First-principles data

TiIr₂Al₅ intermetallic (I4/mmm) by HSE → incompressibility 152 GPa
BaYCu₂Ga₂ intermetallic (P3̄m1) by GGA-PBEsol → volume 22.2 A^3/atom
La₄CoBi₂ intermetallic (I4/mmm) by HSE12 → mean density of states in a window of roughly ±0.2 eV centred on EF 0.590 states/eV per atom
VFeCoGa (F-43m) by GGA-PBEsol → net spin moment 0.24 μ_B/atom
Ba3Sn5 (Cmcm), +3% biaxial strain in the (001) plane by r²SCAN → cell parameter a 11.44 angstrom, cell parameter along the b axis 9.401 angstrom, cell length c 11.06 angstrom, density 5.614 g/cm³, mean nearest-neighbour distance 3.231 angstrom, minimum first-shell distance around Ba 3.476 angstrom [measured: Ba3Sn5 (Cmcm): a = 10.995, b = 8.987, c = 11.176 Å (diffraction, on the paper's own axes)]
Hf₂RuPdP₂ (hafnium ruthenium palladium phosphide) (Ama2) by r²SCANh (remark: doubtful: it includes the strain energy of another functional's geometry) → energy difference ΔE with respect to the I4̄2d ordered configuration 5.736 meV/atom
Cu2Sb-type manganese aluminum germanide, -0.5% axial strain in the [100] direction by GGA-PBEsol → cell length c 5.830 angstrom, density 5.958 g/cm³, mean nearest-neighbour distance 2.503 angstrom, minimum first-shell distance around Ge 2.494 angstrom, d_max from Ge to its first coordination shell 2.721 angstrom, mean transverse normal strain 0.179 % [measured: unstrained MnAlGe (tetragonal, P4/nmm): a = 3.91, c = 5.943 Å (X-ray diffraction), density = 5.65 g/cm³]
Cu₃Ga₂Sb (copper gallium antimonide) (P4/mmm) by LAK → mean density of states in a window of roughly ±0.2 eV centred on EF 0.361 states/eV per atom
Ti2FeIr (P4/mmm) by WC → computed Eg 0.00 eV
Ti₃Pd₂PtIn₃ intermetallic (P6̄2m) by MACE-MPA-0 (machine-learned potential) → heat of formation -0.44 eV per atom
HfAu2 (I4/mmm) by r²SCAN → cell parameter a 3.550 angstrom, cell length c 8.696 angstrom, density 17.34 g/cm³, mean nearest-neighbour distance 2.896 angstrom [measured: a = 3.52 Å (MoSi2 type)]
ordered Ta₀.₂₅Nb₀.₇₅N (C2/m) by PET-OMat-S (machine-learned potential) → volume 10.9 A^3/atom